Calculated properties

BaCa7N4Br4 (R3m), (0001) surface by r²SCAN (remark: may be polar) → surface energy σ 0.6 J/m²
CaCoN (P4/mmm) by r²SCAN → total magnetic moment per atom 0.0 μB per atom
tetragonal LiGdGeSiN4(102) surface (I-4) by r²SCAN → surface energy σ 1.8 J/m²
tetragonal MgIn2SnN4 (I-4) by r2SCAN+rVV10 → total magnetic moment per atom 0.0 μB per atom
tetragonal KCoGa6 (P4/mmm) by r2SCAN+rVV10 → atomic volume 19 Å³/atom
monoclinic Li7Fe11O20 (C2/m) by r2SCAN+U → formation enthalpy -1.8 eV atom⁻¹
tetragonal Ba3SiO5 (I4/mcm) by HSE → atomic volume 17 Å³/atom; vs experiment: volume 16.62 Å³/atom (diffraction)
monoclinic BaCa4Si2N6 (C2/c) by an estimate of Ce³⁺'s light (r2SCAN+U ΔSCF and a learned potential's force constants, scaled to measurement) → estimated Eem (Ce³⁺, 5d→4f) 1.13 eV
trigonal Zr10InGa3C6Sb (P3m1) by GGA-PBEsol → total magnetic moment per atom 0.0 μB per atom
trigonal Si30BC28N (P3) by the study of doping limits (r2SCAN, against HSE06's band edges) → p-type doping limit relative to the valence band maximum 1.98 eV, depth of the n-type pinning level below the bottom of the conduction band 0.82 eV, doping limit (lesser of n-type and p-type) 0.82 eV
orthorhombic ScAl (Cmcm) by r²SCAN (remark: the magnetic order is undecided) → total magnetic moment per atom 0.2 μB per atom
monoclinic Mg2HfZr4TiN8 (C2/m) by r²SCAN → atomic volume 11 Å³/atom